First-principles data

With rev-vdW-DF2, we obtain for ordered GaTe0.25Se0.75 (R3m) a formation energy of -0.50 eV atom⁻¹.
Calculations on LuAgS2 (I41md) (at 6 GPa) with PBEsol+D3(BJ) (remark: doubtful: the result may owe much to the strain of another method's geometry) yield an electron band mass of 0.25 m_0.
Calculations on CSe2 (Pa-3) (at 3 GPa) with DD-r²SCANH yield a theoretical Eg^dir of 3.358 eV.
Calculations on IrNi4 (Immm) with DFT (r2SCAN) yield a volume of 11.5 Å³/atom.
Calculations on V4WC4O (R-3m) with PBEsol+DMFT yield a largest long-lived d-shell local moment in the paramagnetic state of 0.335 μ_B, a largest instantaneous d-shell moment m_inst of 1.811 μ_B and a mass enhancement m*/m of 1.273.
Calculations on WMoNi2 (P4/mmm) with DFT-PBEsol yield an elastic tensor component C33 of 354.2 GPa, an elastic tensor component C44 of 163.4 GPa, a Voigt-Reuss-Hill Poisson ratio ν_VRH of 0.326, a vL (polycrystal) of 5.684 km s⁻¹, a transverse wave speed cT in a polycrystalline solid of 2.889 km s⁻¹ and a Debye temperature derived from elastic moduli of 411.4 K.
Calculations on ordered Hf0.5Zr0.5NiSi2 (P4mm) (at 4 GPa) with BEEF-vdW yield a DOS within ~0.2 eV of EF of 0.593 states/eV per atom.
Calculations on ordered Ta8Al0.5Ga0.5 (C2/m) (at 5 GPa) with MACE-MPA-0 (machine-learned potential) yield a volume of 17.5 Å³/atom.
With MS2, we obtain for Rh3Al4 (R-3m) a DOS within ~0.2 eV of EF of 0.481 states/eV per atom.
With DFT (r2SCAN), we obtain for ordered Ga0.375Al0.625N (Pm) (Pm order with 58% unlike pairs) a theoretical density of 4.394 g/cm^3, a ⟨dNN⟩ of 1.897 Å, an a of 5.067 Å, a lattice parameter b of 6.270 Å, a unit-cell parameter c of 5.426 Å and a lattice parameter β (conventional cell) of 90.03 °.
Calculations on Ti5Ni4Al (P4/mmm) with DFT-PBEsol yield a formation energy of -0.37 eV atom⁻¹.
With DFT-PBEsol, we obtain for LaY3Zn3Ga (R3m) (R3m order with 25% unlike pairs) a DOS within ~0.4 eV of EF of 0.836 states/eV per atom and an energy measured from that of the R3m ordering with an unlike-pair fraction of 50% of -6.397 meV atom⁻¹.
With hybrid DFT (HSE06), we obtain for BiSc3O6 (R-3) (on the lattice of YSc3O6) a theoretical E_gap of 4.11 eV.
Calculations on CdMnO3 (I4/mcm) (on the lattice of CdTiO3) with DFT (r2SCAN) yield a DOS within ~0.2 eV of EF of 0.121 states/eV per atom, an electron spin polarization in an energy window around EF of -18.60 % and a largest atomic spin magnetic moment of 2.924 μ_B.
Calculations on LiAlSe2 (Cm) with DFT-PBEsol yield a median optical transition energy of 5.663 eV and an energy relative to the ordered I-42d structure of 124.0 meV atom⁻¹.
Calculations on CuMoF6 (R-3) with WC yield a DOS within ~0.2 eV of EF of 0.713 states/eV per atom, an electron spin polarization in an energy window around EF of 100 % and a largest atomic spin magnetic moment of 1.093 μ_B.
With HSE06+D3(BJ), we obtain for Pt3TeS3Se2 (P3m1) (-3% biaxial strain in the (0001) plane) (remark: doubtful) a theoretical E_gap of 0.39 eV.
With rev-vdW-DF2, we obtain for TaW3Se8 (P-6m2) (+2% uniaxial strain along [11-20], other dimensions held) a DOS within ~0.4 eV of EF of 0.221 states/eV per atom, a strain energy of 4.272 meV atom⁻¹ and a uniaxial tensile stress (negative in compression) of 3.318 GPa.
With MS2, we obtain for CrPt2Al (P4/mmm) (on the lattice of CrPt2Ga) a total magnetic moment per atom of 0.00 μ_B/atom.
With DFT (r2SCAN), we obtain for ordered Al0.5Ga0.5N (P3m1) an orientationally averaged effective hole mass (harmonic average) of 0.694 m_0, a Hill shear modulus of 121.5 GPa, a Young's modulus E in the Hill approximation of 304.3 GPa, an elastic tensor component C11 of 383.0 GPa and an elastic tensor component C12 of 137.0 GPa.
Calculations on Ni2ZnSn4 (R-3m) with DFT-PBEsol yield a volume of 19.1 Å³/atom.
Calculations on NiCu5Al4 (P3m1) with DFT (r2SCAN) yield a total magnetic moment per atom of 0.06 μ_B/atom.
With hybrid DFT (HSE06), we obtain for K4AuCuAsP (Cm) (at 3 GPa) a theoretical Eg^dir of 1.788 eV and an orientationally averaged effective hole mass (harmonic average) of 1.912 m_0.
Calculations on MgB4 (Pnma) (+2.4% biaxial strain in the (100) plane) with SevenNet-0 (machine-learned potential) yield a strain energy of 9.054 meV atom⁻¹ and a direction-averaged in-plane stress σip (positive for tension) of 6.853 GPa.
With optB88-vdW, we obtain for CdSnCl6 (R-3) an orientationally averaged effective hole mass (harmonic average) of 1.134 m_0, a Hill shear modulus of 14.95 GPa, a Young's modulus E in the Hill approximation of 39.09 GPa, an elastic tensor component C11 of 52.33 GPa and an elastic tensor component C12 of 22.93 GPa.
Calculations on ordered Cd0.25Hg0.75Te (R3m) with DFT (r2SCAN) yield an elastic tensor component C44 of 11.90 GPa, a Voigt-Reuss-Hill Poisson ratio ν_VRH of 0.347, a vL (polycrystal) of 2.857 km s⁻¹, a transverse wave speed cT in a polycrystalline solid of 1.385 km s⁻¹ and a Debye temperature derived from elastic moduli of 140.9 K.
With optB88-vdW, we obtain for LiCuAg3Zn4 (Imm2) a DOS within ~0.2 eV of EF of 0.271 states/eV per atom.
Calculations on Ca2Ni4AgAs3 (P-4m2) with hybrid DFT (HSE06) yield a volume of 16.5 Å³/atom.
Calculations on Ag4Zn2SnSiO8 (P1) with DFT (r2SCAN) yield a theoretical Eg^dir of 0.578 eV.
With DFT (r2SCAN), we obtain for V2Co4PtGeSi4 (I4mm) (at 5 GPa) a volume of 11.5 Å³/atom.
Calculations on Bi3S3O2 (I4/mmm) with DFT (LDA) yield a volume of 20.1 Å³/atom. As measured, it has a volume of 20.31 Å³/atom (diffraction).
Calculations on Mn2PbAl (P4/mmm) with HLE17 yield a DOS within ~0.2 eV of EF of 0.800 states/eV per atom, an average Fermi velocity of 3.644 10⁵ m/s and an electron spin polarization in an energy window around EF of -55.59 %.